Simulation summary

Crystal  Symmetry  System  Method  Remark  Result  experiment
B2 ScRu  -  under 8 GPa  WC  -  calculated bandgap 0.0 eV  -
ZrPtS$_2$Se$_2$  C2/m, No. 12  -  vdW-DF-C09  -  formation energy from the elements -1.0 eV per atom  -
CdIn2S4  Ama2  -  TPSS  doubtful: it includes the strain energy of another functional's geometry  energy relative to the ordered I$\bar{4}$ structure 18.17 meV/atom  -
Co  Fm-3m  -  LAK  -  average volume per atom 12 Å³/atom  volume 11.13 Å³/atom (diffraction)
CsTiCl$_3$  P6$_3$/mmc, No. 194  -  PBE  -  average volume per atom 29 Å³/atom  -
CaMnO$_3$  R$\bar{3}$, No. 148  -  PBEsol  doubtful  CBM effective mass 6.02 m_e  -
Cs$_2$Zn$_3$N$_2$Se  P6/mmm, No. 191  under 1.5 GPa  PBE  -  relative volume change -6.958 %  -
TeI  -  sheet, -0.75% biaxial strain in its plane  PBEsol  -  calculated direct band gap 0.759 eV  -
Co$_3$Sb$_4$O$_6$F$_6$  I$\bar{4}$3m, No. 217  -  r2SCAN  -  highest spin moment of any atom 2.720 Bohr magnetons  -
CaLaVO$_4$  Aem2, No. 39  -  PBE+U  -  average volume per atom 14 Å³/atom  -
PtCdSeTe  P4/mmm, No. 123  -  PBEsol  -  density of states N(E) averaged over approximately E$_F$ ± 0.2 eV 0.385 states/eV per atom; isotropic shear modulus μ (Hill approximation) 33.04 GPa; Young's modulus (Voigt–Reuss–Hill average) 89.14 GPa; second-order elastic constant C$_{11}$ 155.1 GPa; second-order elastic constant C$_{12}$ 115.2 GPa; second-order elastic constant C$_{13}$ 40.48 GPa  -
ordered Sn$_{0.25}$Si$_{0.75}$O$_2$  Pmm2, No. 25  -  r2SCAN  doubtful: it includes the strain energy of another functional's geometry  formation energy from the elements -2.5 eV per atom  -
CoCuAl  Imma  -  PBEsol  -  calculated bandgap 0.0 eV  -
PbSi$_5$Ge$_6$  C2, No. 5  -  PBEsol  -  average of the 4 shortest interatomic distances from the Pb site 2.653 angstrom  -
ordered Sn$_{0.2}$Si$_{0.8}$C  Imm2, No. 44  -  r2SCAN  -  formation energy from the elements -0.1 eV per atom  -
Sr3Co4Ga4  I-43m  -  PBE  -  average volume per atom 20 Å³/atom  -